First-principles data

When a 2D slab of GeTe is calculated with DFT (LDA), the ionization potential is 4.26 eV.
We ran DFT-PBEsol on the (010) surface of TaW2Mo3 (Cmm2) (9.0 Å film) and found that its density of states within about 0.2 eV of the Fermi level is 0.823 states/eV per atom.
When a 2D slab of indium gallium selenide InGaSe2 (R3m, #160) (2 layers) is calculated with DFT-PBE (remark: doubtful), the electron affinity is 4.72 eV.
When a 2D slab of Janus SnSSe (4 layers) is calculated with PET-OMat-S+D3(BJ) (machine-learned potential), the cleavage energy is 0.36 J/m².
We ran RPBE on the (11-20) surface plane of GeSiCSn (P3m1, #156) (3.7 Å film) and found that its calculated smallest direct gap is 0.814 eV.
When a neutral platinum vacancy defect in tin platinum sulfide Sn2PtS6 (P-3m1, #164) (36-atom cell, from the pure elements) is calculated with PBE+D3(BJ), the formation energy is 3.77 eV.
When the (100) surface plane of Pb2SSe (P4/nmm, #129) (8.6 Å film) is calculated with DFT (LDA), the calculated smallest direct gap is 1.091 eV. Experiment gives bulk PbS0.5Se0.5 (alloy, Fm-3m) a band gap of 0.33 eV (300 K).
When the (100) surface plane of Na3PSe4 (P-42_1c, #114) (11.1 Å film) is calculated with MS2, the ionization potential is 5.71 eV.
When a 2D slab of CrCo3S4Br4 is calculated with DFT-PBE, the density of states within about 0.4 eV of the Fermi level is 0.297 states/eV per atom, the spin polarisation near the Fermi level is 10.96 %, the largest spin moment on one atom is 2.559 μB and the energy of mixing from CrSBr and CoSBr as such sheets is 26.05 meV/atom.
We ran DFT-PBE on the (010) surface plane of gadolinium scandium silicide GdScSi2 (Amm2, #38) (12.5 Å film) and found that its mean distance to the nearest neighbour is 2.650 Å, its distance between the film's outermost nuclei is 10.59 Å and its shortest distance between two atoms is 2.385 Å.
We ran DFT (LDA) on a sheet of GeSb2Te4 (R3m) (1 layer) and found that its calculated smallest direct gap is 0.524 eV.
When a neutral In vacancy (next to 4 As) in In2Ga4As5Sb (P3m1) (36-atom cell, from the pure elements) is calculated with DFT-PBE (remark: doubtful: it includes the strain energy of another functional's geometry), the formation energy is 1.93 eV.
We ran DFT (LDA) on chlorine substituting for sulfur (site 2 of 3) in a sheet of Ge2S3Se (1 in 18) (remark: doubtful) and found that its work function is 5.86 eV.
We ran CHGNet 0.3.0 (machine-learned potential) on a 2D slab of Sb3Ga3Se6Te2S (remark: doubtful: the cell and its end members may not have kept one structure) and found that its energy of mixing from SbGaSe2Te and SbGaSe2S as such sheets is -2.247 meV/atom.
When the zirconium platinum silicide ZrPtSi2 (Pmma, #51) is calculated with MACE-MPA-0 (machine-learned potential), the volume is 16.5 Å³ per atom.
We ran DFT-PBE on the (11-20) surface plane of zirconium tantalum niobium nitride ZrTaNb2N4 (P3m1, #156) (7.5 Å film) and found that its density of states within about 0.2 eV of the Fermi level is 0.621 states/eV per atom.